First-principles data

HfSiS (P4/nmm); optB86b-vdW; atomic volume: 17 Å^3/atom; vs lab value: volume = 16.52 Å³/atom (diffraction)
(001)-oriented NiNbAs₂ surface (Pnma), NSP calculation; r2SCAN; specific surface energy: 1.2 J/m²
chalcopyrite CuBSe₂, gap: HSE06, wavelength: 589, thickness: 500; r2SCAN+rVV10 with independent particles and HSE06's gap; polarization anisotropy of the absorption onset: 0.04 eV; abs. coeff. (589 nm): 0.00 per μm; photovoltaic efficiency limit for an absorber thickness of 500 nm: 3.0 %; independent-particle electronic dielectric constant: 8.11
Ga4Sb3As (I-42m); r2SCAN+rVV10; E_form: -0.2 eV atom⁻¹